First-principles data

compound & space group & system & experimental value & theory & remark & calculated bandgap [eV] \\
\hline
h-WO3 & P6/mmm & at 6 GPa & WO3 (P6/mmm): band gap 2.81 eV (nanostructure, UV-vis diffuse reflectance) & PBEsol & - & 0.6 \\
Na2AgCuO4 & Amm2 & +1.5% biaxial strain in the (100) plane, other dimensions held & - & PBE & - & 0.3 \\
1T-HfS2 & P-3m1 & +1.5% biaxial strain in the (0001) plane & unstrained HfS2 (CdI2-type layered hexagonal, P-3m1): band gap 2.01 eV (single crystal, 300 K, optical absorption) & HSE06@PBE & - & 1.9 \\
cubic perovskite LaAlO3 & - & +2% biaxial strain in the (001) plane & unstrained LaAlO3 (perovskite): band gap 5.6 eV (d-state bandgap) & optB86b-vdW & - & 3.2 \\
Fe2SSe & - & 2D slab, +1.5% uniaxial strain along a shortest lattice vector & - & PBE0 & - & 0.0 \\
Ge2OS & P-4m2 & - & - & HSE06@PBE & doubtful: the step to a band edge, which was taken from another method's bands, may not hold here & 0.7 \\
CoNiAu2Sn4 & C2/m & - & - & PBEsol & - & 0.0 \\
Cd6MgSeTe6 & Cm & - & - & PBEsol & - & 0.6 \\
TiOCl & Pmmn & +1.5% biaxial strain in the (001) plane & unstrained TiOCl (Pmmn): band gap 1.8 eV & rVV10 & - & 0.0 \\
cubic spinel CdIn2O4 & - & -3% biaxial strain in the (110) plane & - & GLLB-SC & - & 2.6 \\
Co2Ge & Pnma & +1% biaxial strain in the (010) plane & unstrained Co2Ge (hexagonal, P63/mmc): band gap 0 eV (metallic, no gap) & PBEsol & - & 0.0 \\
GaAlAsSb & P3m1 & +3.6% uniaxial strain along [1-100], other dimensions held & - & PBE+D3 & - & 0.0 \\
CaSnZnO3 & P4mm & - & - & rev-vdW-DF2 & doubtful: the gap is so narrow that the bands may be crossed or inverted & 0.1 \\
CoWP & Pnma & +1% biaxial strain in the (001) plane & - & PBE & - & 0.0 \\
BaHgO2 & R-3m & - & - & HSE06@PBE & - & 3.8 \\
ZrWO5 & I4mm & at 6 GPa & - & PBE & - & 1.5 \\
Y2PTe2S & P-3m1 & - & - & r²SCAN & - & 0.0 \\
BaCuNiSb2 & I-4m2 & - & - & PBE & - & 0.0 \\
AlNiZn & Imma & at 3 GPa & - & PBEsol & - & 0.0 \\
w-BN & P6_3mc & +1% biaxial strain in the (10-10) plane & unstrained BN (hexagonal, P63/mmc): band gap 6.0 eV (direct) & GW (G₀W₀@PBE) & - & 6.8 \\
PdPtSn8 & C222 & +1.5% uniaxial strain along [100] & - & LAK & - & 0.0 \\
ilmenite TiFeO3 & - & +3% biaxial strain in the (0001) plane & - & vdW-DF-C09 & - & 0.0 \\
AuNiPdSn & P3m1 & - & - & PBE+SOC & - & 0.0 \\
Li2MgIn & Fm-3m & - & - & PBE+SOC & - & 0.0 \\